According to HISS, ZrTi2VN4 in R-3m, no. 166 has a DOS near E_F (about ±0.2 eV) of 0.332 states/eV per atom. At the hybrid DFT (HSE06) level, Zr2Pd9Al in P4/mmm shows a DOS near E_F (about ±0.4 eV) of 0.169 states/eV per atom. According to hybrid DFT (HSE06), BaSn2O3 in C2/c, no. 15 has a calculated energy band gap of 1.73 eV. According to hybrid DFT (HSE06), a neutral Se-site vacancy in Y8CSe3S4 in R-3m, no. 166 (32 atoms/cell) has a DOS near E_F (about ±0.4 eV) of 0.309 states/eV per atom. According to DFT (PBEsol), Sr4GaSi3 in Pmm2, no. 25 (remark: doubtful: the average over energy may be far from the value at the Fermi level itself, and can even change the other way) has a DOS near E_F (about ±0.4 eV) of 0.441 states/eV per atom. According to DFT-LDA, a sheet of 1T-TiTe2 in P-3m1, no. 164 (2 layers thick) has a cleavage energy of 0.34 J m-2. According to DFT (PBEsol), C substituting for N (next to 2 Ta, 3 Ti and 1 Zr) in ZrTi2TaN4 in P2/m (1 in 16) has a DOS near E_F (about ±0.4 eV) of 0.381 states/eV per atom. According to DFT (r2SCAN), a neutral Co-site vacancy in Co4NiSi5 in P4/m, no. 83 (30 atoms/cell) (remark: doubtful: the cell may not be fully relaxed) has a DOS near E_F (about ±0.4 eV) of 0.400 states/eV per atom, a degree of spin polarisation around E_F of -7.38 %, a net magnetic moment of the simulation cell (spin only) of 2.457 μ_B and a highest spin magnetic moment among all atomic sites of 0.515 μ_B. According to r2SCAN+SOC, VWIr2 in P4/mmm, no. 123 has a DOS near E_F (about ±0.4 eV) of 0.750 states/eV per atom. According to DFT (PBEsol), a neutral Ag interstitial in KAgF4 in I4/mcm (24-atom cell) has a highest spin magnetic moment among all atomic sites of 0.126 μ_B. At the DD-RSH-CAM level, MgHgZnTe3 in Cm shows a calculated widest gap in the density of states around E_F of 1.900 eV and a calculated HOMO-LUMO gap of 1.900 eV. At the BEEF-vdW level, a neutral Zn-on-Ta antisite in Ta2FeIr2NiZn2 in P-4m2 (32-atom cell) shows a DOS near E_F (about ±0.4 eV) of 0.496 states/eV per atom, a degree of spin polarisation around E_F of -18.18 %, a net magnetic moment of the simulation cell (spin only) of 3.161 μ_B and a highest spin magnetic moment among all atomic sites of 1.364 μ_B. At the DFT-LDA level, Sc5Bi (100) in Cmmm, no. 65 (film thickness 8.9 Å) shows a DOS near E_F (about ±0.2 eV) of 1.802 states/eV per atom. At the optB88-vdW level, AgZnInSe3 (010) in Cm, no. 8 (film thickness 6.2 Å) (remark: doubtful: it includes the strain energy of another functional's geometry) shows a surface energy σ of 0.45 J m-2. According to DFT (PBEsol), Fe3Co5 in P3m1, no. 156 has a c13 of 107.3 GPa, a c33 of 416.4 GPa, a c44 of 87.36 GPa, a highest spin magnetic moment among all atomic sites of 2.091 μ_B, a polycrystalline Poisson's ratio ν (Hill average) of 0.291 and a polycrystalline longitudinal sound velocity of 6.327 km/s. According to DFT (PBEsol), half-Heusler TiIrAs has a polycrystalline longitudinal sound velocity of 5.164 km/s, a speed of sound (shear waves, polycrystal) of 2.538 km/s and a Debye temperature (elastic) of 330.6 K. At the optB88-vdW level, LaIr2Al2 in P4/nmm, no. 129 shows a DOS near E_F (about ±0.2 eV) of 0.482 states/eV per atom. At the DFT (r2SCAN) level, Cu substituting for Al in NiAs-type AlAs (Cu doping level: 8.33%) shows a lattice parameter a of 3.763 Å, a unit cell dimension c of 5.859 Å, an average bond length at the dopant site (6 nearest neighbors) of 2.608 Å and a relative variation of the volume per atom of -0.609 %. At the MACE-MPA-0 (machine-learned potential) level, Mo substituting for Ti (site 1 of 3) in Ti5Si in Cmmm, no. 65 (1/30 substitution) (remark: doubtful: it relaxed to a cell whose proportions differ from the given one's by over 8%) shows a substitution energy E_sub of 0.16 eV. At the hybrid DFT (HSE06) level, K2IrCl2Br4 (110) in C2/m, no. 12 (film thickness 11.5 Å) shows a highest spin magnetic moment among all atomic sites of 0.673 μ_B. At the mTASK level, ScTe in P6_3/mmc, no. 194 shows a DOS near E_F (about ±0.4 eV) of 0.574 states/eV per atom. At the HSEsol+SOC level, Ti2NbRh3 in P4/mmm, no. 123 shows a calculated energy band gap of 0.00 eV. According to PET-OMat-S (machine-learned potential), TiTaMn in I4mm has a bulk modulus K of 178 GPa. According to hybrid DFT (HSE06), Cd substituting for Au in CaAuGa6 in P4/mmm, no. 123 (1/4 substitution) has a substitution energy E_sub of 1.38 eV. According to DFT-LDA, a neutral As-site vacancy (site 5 of 5) in Ga4Al3P2As5 in Cm, no. 8 (42 atoms/cell) (remark: doubtful) has a net magnetic moment of the simulation cell (spin only) of 0.000 μ_B and a highest spin magnetic moment among all atomic sites of 0.000 μ_B. According to DFT (r2SCAN), TiRh3 (111) in Pm-3m, no. 221 (film thickness 13.2 Å) has a workfunction of 4.63 eV. According to DFT (r2SCAN), Rh3Sn in P63/mmc has a DOS near E_F (about ±0.2 eV) of 0.795 states/eV per atom. At the rev-vdW-DF2 level, Ti2TaMo6 in C2/m, no. 12 shows a DOS near E_F (about ±0.2 eV) of 0.859 states/eV per atom. According to PET-OMAD-S (machine-learned potential), NaCd4As3 in R-3m, no. 166 has a V/N of 23.9 Å3/atom. Measurements on NaCd4As3 (R-3m) find a volume of 24.12 Å³/atom (200 K, diffraction). At the DFT (r2SCAN) level, Mn2AgAl3 in P4/mmm, no. 123 shows a lattice parameter a of 2.765 Å, a unit cell dimension c of 11.25 Å, a volumetric mass density of 5.766 g/cm^3, a mean NN distance of 2.647 Å and a minimum interatomic distance of 2.618 Å. According to optB86b-vdW, W substituting for vanadium in VCrB2 in Amm2, no. 38 (1/7 substitution) (remark: doubtful: it includes the strain energy of another functional's geometry) has a substitution energy E_sub of 1.08 eV. According to DFT (r2SCAN), Ta substituting for Nb in ZrNbRuC in P-6m2 (1 in 8) has a substitution energy E_sub of -0.18 eV.